r2SCAN predicts that TiGa2 intermetallic (#65) (remark: doubtful: the cells may differ in a second way, such as a distortion that only some of them made, so their differences needn't come from the stated change) has a cell volume per atom of 15.6 Å^3/atom. r2SCAN gives B2Ga4As3Sb3 (#156) a cell volume per atom of 22.7 Å^3/atom. r²SCAN+SOC predicts that Zr2AgAl3 (R-3m) has a cell volume per atom of 17.8 Å^3/atom. r²SCAN+rVV10 predicts that Ge6SiC (#160) (+1% uniaxial strain along [0001]) has a cell volume per atom of 19.7 Å^3/atom. PBEsol gives the strontium lutetium sulfide SrLu2S4 (#227) a cell volume per atom of 26.4 Å^3/atom. PBEsol gives Zn4Mg2Sb3As (#8) a cell volume per atom of 21.9 Å^3/atom. As measured, TaPd3 (I4/mmm) has a volume of 15.01 Å³/atom (diffraction). r²SCAN+SOC predicts that D022 TaPd3 (I4/mmm) has a cell volume per atom of 15.2 Å^3/atom. optB88-vdW gives orthorhombic bismuth metasilicate (#36) (-1% uniaxial strain along [100]) a cell volume per atom of 14.4 Å^3/atom.